* Ba3BiAs4 in Immm, +1.5% [001] uniaxial strain: optB88-vdW volume 35.1 Å³/atom
* CoCu3Ni4 in P4/mmm: EAM (force field) volume 11.3 Å³/atom
* LaPt2Zn3 in P6/mmm: DFT-PBEsol volume 17.7 Å³/atom
* Ruddlesden-Popper Sr2SnO4 in I4/mmm, -2% [110] uniaxial strain: DFT-r2SCAN volume 14.8 Å³/atom
* C11H20N2O3 in P1, pressure: 4 GPa: r2SCAN+D3(BJ) volume 6.9 Å³/atom; vs experimental value: C11H20N2O3 (P1) at ambient pressure: volume = 8.64 Å³/atom (298 K, diffraction)
* Sc2PtCu2 in I4/mmm, -0.8% [110] uniaxial strain: DFT-r2SCAN volume 15.9 Å³/atom
* La2Ir3AlSi4 in P-4m2, pressure: 1.5 GPa: DFT-PBEsol volume 17.5 Å³/atom
* Ba5V5O14 in P-3m1, under biaxial strain of +1.5% in the (0001) plane: DFT-r2SCAN volume 14.8 Å³/atom
* Sc4FeAl3 in P4/mmm, under biaxial strain of +2.4% in the (001) plane: DFT-r2SCAN volume 18.5 Å³/atom
* rock-salt ZnS in Fm-3m: DFT-HSE06 volume 16.4 Å³/atom; vs experimental value: ZnS (8-layer polytype, P63mc): volume = 19.71 Å³/atom (diffraction)
* Sr4Hf3O10 in I4/mmm, pressure: 5 GPa: DFT-PBEsol volume 13.8 Å³/atom
* In3Ga4Sb3As4 in R3m, pressure: 3 GPa: DFT-r2SCAN volume 26.6 Å³/atom